Calculations on NiPdGe [P-62m] with r2SCAN meta-GGA yield a cell volume per atom of 13 Å3/atom.
Calculations on Au2Mg3Ge4 [C2/m] with MACE-MPA-0 (machine-learned potential) yield a cell volume per atom of 20 Å3/atom.
Calculations on AlCo2U2 [P4/mbm] with r2SCAN meta-GGA yield a cell volume per atom of 17 Å3/atom.
With DFT (PBEsol), we obtain for Sn2CaRb2Se4 [C2/m] a cell volume per atom of 31 Å3/atom.
With HSE06 hybrid DFT, we obtain for NiMoNb3Ti [I4/mmm] a cell volume per atom of 16 Å3/atom.
Calculations on In4AlGa7P6As6 [P1] with r2SCAN meta-GGA yield a cell volume per atom of 23 Å3/atom.
Calculations on PrAsTe [Pnma] with r2SCAN meta-GGA yield a cell volume per atom of 28 Å3/atom. Experiment gives it a volume of 26.90 Å³/atom (153 K, diffraction).
Calculations on Hg3ZnCd6Se2Te8 [Pm] with DFT (PBEsol) yield a cell volume per atom of 32 Å3/atom.
With PET-OMAD-S (machine-learned potential), we obtain for Pt5Rh2Ag2 [Imm2] a cell volume per atom of 15 Å3/atom.
With DFT (PBEsol), we obtain for TlYMg [P-62m] a cell volume per atom of 25 Å3/atom. When it is measured, the volume is 24.92 Å³/atom (diffraction).
With EAM (force field), we obtain for L10 NiPt [P4/mmm] a cell volume per atom of 13 Å3/atom.
With r2SCAN meta-GGA, we obtain for Au3RhMg8 [C2/m] a cell volume per atom of 18 Å3/atom.
With r2SCAN meta-GGA, we obtain for NbZrHf2N3 [R3m] a cell volume per atom of 13 Å3/atom.
With DFT (PBEsol), we obtain for Cd2MgSe3 [C2/m] a cell volume per atom of 22 Å3/atom.
With DFT (PBEsol), we obtain for In2Ba2O5 [C2/m] a cell volume per atom of 17 Å3/atom. In the lab, In2Ba2O5 (Ima2) shows a volume of 16.97 Å³/atom (diffraction).
With DFT (PBEsol), we obtain for 3R-ScCuO2 a cell volume per atom of 13 Å3/atom. As measured, it has a volume of 12.75 Å³/atom (diffraction).
With DFT (PBEsol), we obtain for NiCu2V18P3 [P3] a cell volume per atom of 12 Å3/atom.
Calculations on Ni5O8 [C2/m] with r2SCAN meta-GGA (remark: not the ground state) yield a cell volume per atom of 9 Å3/atom.
Calculations on RhCo5Nb6 [C2/m] with DFT (PBEsol) yield a cell volume per atom of 14 Å3/atom.
Calculations on Pd4Cu [Fmmm] with MACE-MPA-0 (machine-learned potential) yield a cell volume per atom of 15 Å3/atom.
With DFT (PBEsol), we obtain for Zn4Ag3LiPd4Ba4 [R3m] a cell volume per atom of 24 Å3/atom.
Calculations on Sc6ON4 [C2/m] with OFR2 yield a cell volume per atom of 12 Å3/atom.
With PET-OMat-S (machine-learned potential), we obtain for Ga3Al2P3Sb2 [Cm] a cell volume per atom of 24 Å3/atom.
Calculations on BiSc2SbO8 [Cmmm] with r2SCAN meta-GGA yield a cell volume per atom of 12 Å3/atom.
With r2SCAN meta-GGA, we obtain for FeVTa2 [Pm-3m] a cell volume per atom of 15 Å3/atom.
Calculations on KAgLa2Cd2F12 [P-6] with PET-MAD-S 1.6 (machine-learned potential) yield a cell volume per atom of 14 Å3/atom.
With DFT (PBEsol), we obtain for K3H2F [P-3m1] a cell volume per atom of 21 Å3/atom.
With PET-OMat-S (machine-learned potential), we obtain for Cr3Al4 [I4/mmm] a cell volume per atom of 14 Å3/atom.
Calculations on LaPt4Pd [P6/mmm] with DFT (PBEsol) yield a cell volume per atom of 18 Å3/atom.
With MEAM (force field), we obtain for Co3Mn [R-3m] a cell volume per atom of 11 Å3/atom.
With r2SCAN meta-GGA, we obtain for Pb10TeSSe8 [P-1] a cell volume per atom of 30 Å3/atom.
With SevenNet-0 (machine-learned potential), we obtain for BaLiSb [P4/nmm] a cell volume per atom of 31 Å3/atom. In experiments on BaLiSb (P63/mmc), the volume is 31.22 Å³/atom (293 K, diffraction).